GdH3 (gadolinium(III) hydride) (space group P6_3/mmc)
functional: hybrid DFT (HSE06)
computed direct band gap: 0.59 eV
observed: GdH3 (P-3c1): optical gap = 2.55 eV (at an unstated temperature, by optical transmission, on a film)

MgGa2S4 (space group R-3m)
functional: r2SCAN+rVV10
n-type DOS effective mass: 0.24 m_e
effective DOS Nc (T = 300 K): 2.9e+18 cm^-3
splitting between the lowest and second-lowest conduction bands: 0.44 eV
valence-band hole effective mass: 2.5 m_e
mdh*: 5.8 m_e
effective DOS Nv (T = 300 K): 3.5e+20 cm^-3

CaAsS3 (space group P2_1/c)
functional: DFT (r2SCAN)
band-gap shift per unit pressure: -27.0 meV/GPa
computed band gap volume deformation potential: 0.88 eV
computed aV (lowest direct gap): 0.45 eV
modulus of hydrostatic compression: 32.8 GPa

Y6C3OS2 (space group C2/m)
functional: hybrid DFT (HSE06)
computed electronic band gap: 0.33 eV

YVSbO6 (space group Cc)
functional: r2SCAN+U
magnetization: 0.10 T

Ba5RhP (space group P2_1/m)
functional: r2SCAN+rVV10
n(Ba 5p) per atom summed over filled states: 6.0
band center ε_5p − EF of occupied Ba states: -14.24 eV
n(Rh 4d) per atom summed over filled states: 9.0
band center ε_4d − EF of occupied Rh states: -1.76 eV
n(P 3p) per atom summed over filled states: 5.0
band center ε_3p − EF of occupied P states: -2.01 eV

Cu6IrO8Br (space group Fm-3m)
functional: r2SCAN shifted to the HSE06 gap
direct-transition absorption coefficient α(589 nm): 0.00 per μm
photovoltaic efficiency limit of a 0.5 μm film from direct optical transitions: 12.8 %

BaAl3Ge2 (space group C2/m)
functional: DFT (r2SCAN)
resistivity–mean free path product along the worst axis: 126 ×10⁻¹⁶ Ω m²

FeNi2 (space group C2/m)
functional: DFT (r2SCAN)
resistivity–mean free path product along the worst axis: 12.0 ×10⁻¹⁶ Ω m²
degree of transport spin polarisation: 62 %

Ba3Au3Sn8 (space group C2/m)
functional: DFT (r2SCAN)
density of states at the Fermi level with spin-orbit coupling: 0.31 per eV per atom

Sr2Pd4In3Ge (space group P-4m2)
functional: DFT (r2SCAN)
Sr 4d PDOS at EF (states/eV/Sr atom): 0.43
Pd 4d PDOS at EF (states/eV/Pd atom): 0.22
In 5s PDOS at EF (states/eV/In atom): 0.090
In 5p PDOS at EF (states/eV/In atom): 0.54
Ge 4s PDOS at EF (states/eV/Ge atom): 0.047
Ge 4p PDOS at EF (states/eV/Ge atom): 0.64

ScOsGe (space group P-62m)
functional: DFT (r2SCAN)
imaginary part of the interband dielectric function at 0.5 eV: 6.5
imaginary part of the interband dielectric function at 0.75 eV: 4.5
imaginary part of the interband dielectric function at 1 eV: 5.5
imaginary part of the interband dielectric function at 1.25 eV: 20
imaginary part of the interband dielectric function at 1.5 eV: 17
imaginary part of the interband dielectric function at 2 eV: 24

La2NiGeO6 (space group P21/c)
functional: r2SCAN+U
mean Ni spin magnetic moment including the spin polarization it induces: 2 μB

Hg3BeS4 (space group I-42m)
functional: hybrid DFT (HSE06)
computed electronic band gap: 1.38 eV

ScZrFeRu (space group F-43m)
functional: DFT (r2SCAN)
bare conduction-electron plasma energy Ep: 5.29 eV
ħω of the lowest plasmon: 12.19 eV
solar absorptivity of the opaque material: 46 %
T_vis of a 10 nm film: 22 %
absorptive part ε2 of the interband dielectric function averaged from 800 to 2500 nm: 16

Fe16SiC4 (space group C2/m)
functional: DFT (r2SCAN)
Fe 3d PDOS at EF (states/eV/Fe atom): 0.53
Si 3p PDOS at EF (states/eV/Si atom): 0.26
C 2p PDOS at EF (states/eV/C atom): 0.24